Calculated properties

| crystal | space group | system | functional | V/N [Å³ per atom] | experimental value |
|---|---|---|---|---|---|
| chromous fluoride | #136 | - | r²SCAN+U | 14 | CrF2 (P21/c): volume = 12.96 Å³/atom (diffraction) |
| LiB4 | Immm | - | r²SCAN | 7 | - |
| CaPbSe$_2$ | #123 | - | r²SCAN+rVV10 | 28 | - |
| Sc$_2$Se$_4$Sr | #10 | - | r²SCAN+rVV10 | 27 | - |
| Ba$_6$Bi$_3$O$_2$ | #139 | - | r²SCAN+rVV10 | 36 | - |
| Pb2ZnO3 | Cmc21 | - | HSE06 | 19 | - |
| CoRu | #51 | - | r²SCAN | 12 | - |
| B$_8$Ti$_3$Y | #191 | - | r²SCAN | 9 | - |
| Sr2LaZnTe2 | P-3m1 | - | r²SCAN | 36 | - |
| GeScSi | #63 | - | r²SCAN | 18 | - |
| Be$_4$C$_5$Sc$_2$ | #164 | spin-restricted | r²SCAN | 10 | - |
| Cd$_2$Ga$_3$Ge$_{18}$KSr$_3$ | #146 | - | r²SCAN+rVV10 | 23 | - |
| AlGaRu$_2$ | #225 | - | r²SCAN+rVV10 | 13 | - |
| ScSe$_3$Si | #148 | - | r²SCAN | 25 | - |
| CoSnW | #216 | - | r²SCAN | 17 | - |
| AsClNi$_2$O$_4$ | #141 | - | r²SCAN | 13 | - |
| As$_2$Mg$_2$S$_3$Te$_2$ | #164 | - | HSE06+D3 | 21 | - |
| Mg$_2$N$_3$Sb | #44 | - | r²SCAN | 14 | - |
| BaNiO₂ (barium nickel oxide) | Cmcm, no. 63 | - | r²SCAN+U+rVV10 | 15 | volume = 15.58 Å³/atom (diffraction) |
| Al$_2$CuNaTe$_4$ | #82 | - | r²SCAN+rVV10 | 30 | - |
| Cr$_3$S$_8$Sn | #166 | - | r²SCAN | 20 | - |
| Ca2Th4P5 | R-3m | - | r²SCAN | 28 | - |
| Be$_2$H$_6$Mg | #162 | - | r²SCAN | 7 | - |
| H$_3$Mg$_2$NO$_6$ | #4 | - | r²SCAN+rVV10 | 10 | - |